First-principles data

At the r²SCAN+U level, FeTiF6 (P-1) shows a maximum magnetic moment on an individual atom of 3.48 Bohr magnetons, a μ_0M_s of 0.00 T and a FM stabilisation energy against the most favourable competing order of -1 meV per magnetic atom. According to DFT (r2SCAN), CsVCl3 (#194) has a ρ of 3.48 g/cm3, an E_hull (compound itself excluded from the hull) of -68 meV atom⁻¹ and a cohesive energy (E_coh) of 3.88 eV atom⁻¹. According to DFT (r2SCAN), imiterite Ag2HgS2 has a rigidity modulus of 13 GPa and an E of 37 GPa. According to r²SCANh, Ag2PS3 (C2/m) has a computed smallest valence-to-conduction band separation at the same k-point of 2.33 eV and a ρ of 4.35 g/cm3. At the r²SCAN+rVV10 level, La2NbReN6 (#7) shows a volume per atom of 13.0 Å^3/atom. According to DFT (PBE), K3OCl (#62) has a ΔE_f of -1.41 eV atom⁻¹. At the r²SCAN+U level, U3O8 (Cmmm) shows a volume per atom of 15.4 Å^3/atom. As measured, U3O8 (C222) has a volume of 15.08 Å³/atom (diffraction). At the r²SCAN+rVV10 level, Mg3MnS4 (#215) shows a maximum magnetic moment on an individual atom of 4.22 Bohr magnetons, a μ_0M_s of 0.00 T and a FM stabilisation energy against the most favourable competing order of -4 meV per magnetic atom. According to r²SCAN+U, Li2VO3 (#12) has a ρ of 3.66 g/cm3. According to DFT (PBE), La2MgCo6 (I41/amd) has a volume per atom of 15.6 Å^3/atom. At the DFT (r2SCAN) level, Hf6N (#162) shows a ρ of 13.10 g/cm3, an E_hull (compound itself excluded from the hull) of 11 meV atom⁻¹, a cohesive energy (E_coh) of 6.74 eV atom⁻¹ and a DOS at the Fermi level of 0.66 per eV per atom. According to HSEsol, La2SnTe3 (P21/m) has a ΔE_f of -1.51 eV atom⁻¹. According to r²SCAN+U+rVV10, MnFeBr4 (#18) has a volume per atom of 25.6 Å^3/atom. At the DFT (r2SCAN) level, Mn3Al (#139) shows a ρ of 5.94 g/cm3, an E_hull (compound itself excluded from the hull) of -24 meV atom⁻¹, a cohesive energy (E_coh) of 3.51 eV atom⁻¹ and a DOS at the Fermi level of 0.54 per eV per atom. According to DFT (r2SCAN), KBi (#14) has a volume per atom of 41.4 Å^3/atom. According to hybrid DFT (HSE06), chalcopyrite BeSiN2 (#122) has a ΔE_f of -1.31 eV atom⁻¹. According to r²SCAN+D4, PBr3 (R-3) has a ΔE_f of -0.39 eV atom⁻¹. According to DFT (r2SCAN), Co4Be3P (I4/mmm) has a magnetic moment of 0.00 Bohr magnetons per atom. According to DFT (PBE), TbSbTe (P4/nmm) (remark: 4f moments left out) has a magnetic moment of 0.00 Bohr magnetons per atom. According to DFT (r2SCAN), RbYSe2 (#166) has a volume per atom of 30.7 Å^3/atom. At the r²SCAN+rVV10 level, Ti5Sn2S12 (#12) shows a ρ of 3.46 g/cm3 and a cohesive energy (E_coh) of 4.88 eV atom⁻¹. According to DD-r²SCANH with spin-orbit coupling, GeClF3 (#160) has a computed band gap of 9.94 eV. According to DFT (r2SCAN), PbMo6S8 Chevrel phase has a ΔE_f of -0.80 eV atom⁻¹. According to DFT (r2SCAN), Mn2CoSb (#44) has a volume per atom of 15.2 Å^3/atom. According to r²SCAN+U, TlNiF6 (#2) has a ρ of 6.10 g/cm3 and an E_hull (compound itself excluded from the hull) of 22 meV atom⁻¹. According to DFT (PBE), Fe2B2O5 (P-1) has a magnetic moment of 0.00 Bohr magnetons per atom. According to r²SCAN+rVV10, HgCdTe2 (#55) has a magnetic moment of 0.00 Bohr magnetons per atom. According to DFT (r2SCAN), FeReN2 (P-6m2) has a ρ of 10.23 g/cm3, an E_hull (compound itself excluded from the hull) of 37 meV atom⁻¹, a cohesive energy (E_coh) of 5.52 eV atom⁻¹ and a DOS at the Fermi level of 0.41 per eV per atom. At the DFT (r2SCAN) level, K2CuTaSe4 (#70) shows a ρ of 4.49 g/cm3, an E_hull (compound itself excluded from the hull) of 10 meV atom⁻¹ and a cohesive energy (E_coh) of 4.06 eV atom⁻¹. According to DFT (PBE), Rb2NbF6 (#164) has a magnetic moment of 0.00 Bohr magnetons per atom. According to r²SCAN+rVV10, Tl2CdGeS4 (#121) has a ρ of 6.14 g/cm3, an E_hull (compound itself excluded from the hull) of -1 meV atom⁻¹ and a cohesive energy (E_coh) of 3.37 eV atom⁻¹. At the PBEsol+U+V (U and V by linear response) level, MgVO2 (#166) (element: V) shows a maximum atomic moment m_max within PBEsol+U+V of 2.24 Bohr magnetons.